First-principles data

Within optB88-vdW, a neutral boron interstitial (B_i) in tetragonal Ca2Pt3AuGe4 in P-4m2 (30 atoms per supercell) is found to have a mean density of states in a window of roughly ±0.4 eV centred on EF of 0.422 states/eV per atom.
La6Sn3O2 in I4/mmm was studied in HSE06 hybrid DFT, where its computed E_gap equals 0.00 eV.
A neutral Ti vacancy (site 2 of 3) in HfTi5N4 in P-1 (30-atom cell, from the pure elements) was studied in HSE06 hybrid DFT (remark: doubtful: it includes the strain energy of another functional's geometry), where its energy of formation equals 3.05 eV.
a tetragonal Pt8Ge(100) slab in I4/mmm (d_slab = 12.4 Å) was studied in HSE06 hybrid DFT, where its mean density of states in a window of roughly ±0.2 eV centred on EF equals 0.685 states/eV per atom.
Within DFT (PBEsol), a hexagonal Mn4AlC2As(11-20) slab in P-6m2 (d_slab = 5.8 Å) is found to have a workfunction of 4.54 eV.
Within DFT (PBEsol), a neutral palladium monovacancy (VPd) (site 1 of 2) in monoclinic Pd2SnTe3Se3 in Cm (27 atoms per supercell) is found to have a mean density of states in a window of roughly ±0.4 eV centred on EF of 0.482 states/eV per atom.
Within DFT (PBEsol), a neutral Zr vacancy in CrTi2ZrN4 in P4/mmm (32-atom cell) is found to have a mean density of states in a window of roughly ±0.4 eV centred on EF of 0.429 states/eV per atom, an electron spin polarization in an energy window around EF of 12.06 % and a maximum local spin moment of 2.168 μ_B.
Within r2SCAN meta-GGA, a tetragonal Nb3Ru4Al(110) slab in P4/mmm (d_slab = 8.7 Å) (remark: doubtful) is found to have a mean density of states in a window of roughly ±0.2 eV centred on EF of 0.514 states/eV per atom.
Ca2CoSi2O7 in P-421m was studied in r2SCAN meta-GGA, where its maximum local spin moment equals 2.533 μ_B. Experiment gives it an ordered moment of 3.1 μB (for Co, give or take 0.2, at 2 K, by neutron diffraction, on a single crystal).
cubic Cs2InCrCl6 in Fm-3m was studied in HSE06 hybrid DFT (remark: not the ground state), where its maximum local spin moment equals 2.921 μ_B.
Within DFT (PBEsol), rhombohedral ordered In0.6Ga0.4As0.8Sb0.2 in R3m is found to have a computed HOMO-LUMO gap of 0.000 eV.
Within HSE06 hybrid DFT, hexagonal TiMoAlC in P63mc (remark: doubtful: it includes the strain energy of another functional's geometry) is found to have a formation energy per atom of -0.60 eV atom⁻¹.
Carbon on the nitrogen site (CN) in tetragonal La2ZnN2 in I4/mmm (1 of 10 replaced) was studied in HSE06 hybrid DFT (remark: doubtful: the cells may differ in a second way, such as a distortion that only some of them made, so their differences needn't come from the stated change), where its mean density of states in a window of roughly ±0.4 eV centred on EF equals 0.204 states/eV per atom.
Within r2SCAN meta-GGA, hexagonal Ti4ZnInN2 in P-6m2 is found to have an a-axis lattice constant of 3.043 Å and a c-axis length of 13.62 Å.
Within r2SCAN meta-GGA, a (010) slab of monoclinic LiP (lithium monophosphide) in P21/c (d_slab = 7.4 Å) is found to have a workfunction of 4.37 eV.
Selenium on the sulfur site (Se_S) in rhombohedral V2CS in R-3m (1 of 7 replaced) was studied in r²SCAN+SOC, where its energy of substitution equals 0.82 eV.